First-principles data

With DFT-r2SCAN, we obtain for SnAl5Sr4 in Amm2, #38 (on the lattice of Sr4Al5Ga) a bulk modulus B of 42 GPa. With MS2, we obtain for ZrMgSi2O7 in C2, #5 a conduction-band effective mass of 1.25 m0. Calculations on Pt12Zn3Mn in Im-3m, #229 with MACE-MPA-0 (machine-learned potential) yield a V/N of 15.1 A^3/atom. With AK13, we obtain for CrNiF5 in C2/c, #15 a maximum local spin moment of 2.949 μB. Calculations on NbK3O8 in I-42m, #121 with GW (G₀W₀@PBEsol) yield a theoretical Eg (direct) of 5.822 eV. With DFT-r2SCAN, we obtain for Al3Ru2La3 in C2/m, #12 an enthalpy of formation of -0.48 eV/atom. With DFT-r2SCAN, we obtain for Ta2NiO6 in P42/mnm, #136 a V/N of 11.3 A^3/atom. In the lab, Ta2NiO6 (P42/mnm) shows a volume of 11.33 Å³/atom (diffraction). With SevenNet-0 (machine-learned potential), we obtain for In2Ir2Ca in I4/mmm, #139 (+3% uniaxial strain along [001]) a strain energy of 4.421 meV per atom and a σ (uniaxial, tension positive) of 2.191 GPa. Calculations on ordered In0.2Sc0.8N in I4/m, #87 (+1.5% biaxial strain in the (001) plane, other dimensions held) with DFT-r2SCAN yield an average distance from each atom to its closest neighbor of 2.238 Å, a min. In–1NN distance of 2.268 Å and a longest In–neighbour distance in the first coordination sphere of 2.383 Å. Calculations on CrMoN2 in P4/mmm with DFT-PBEsol yield an a-axis length of 2.981 Å, a unit-cell edge length c of 4.179 Å, a mass per unit volume of 7.869 g/cm^3, an average distance from each atom to its closest neighbor of 2.090 Å, a min. Mo–1NN distance of 2.090 Å and a longest Mo–neighbour distance in the first coordination sphere of 2.108 Å. Calculations on Pd4Co3Fe8Mn in P4mm, #99 with PET-OMat-S (machine-learned potential) yield an enthalpy of formation of 0.00 eV/atom. Calculations on CH2ClI in Pna21, #33 with PET-OMat-S+D3(BJ) (machine-learned potential) yield a V/N of 19.3 A^3/atom. In experiments on it, the volume is 20.71 Å³/atom (180 K, diffraction). Calculations on In2SrBaP2 in P-3m1, #164 (on the lattice of BaSrAg2P2) with DFT-HSE06 yield a theoretical band gap of 0.00 eV. Calculations on GeSb2S4 in I-4m2, #119 with rev-vdW-DF2 yield a V/N of 23.2 A^3/atom. Calculations on HgIn4Te3 in P2/c, #13 with PET-OMat-S (machine-learned potential) yield a V/N of 31.2 A^3/atom. With DFT-r2SCAN, we obtain for Fe3Cr5Mn3Si5 in R3m, #160 (-1.5% biaxial strain in the (0001) plane) (remark: doubtful) a strain along the (0001) plane normal of -0.581 %.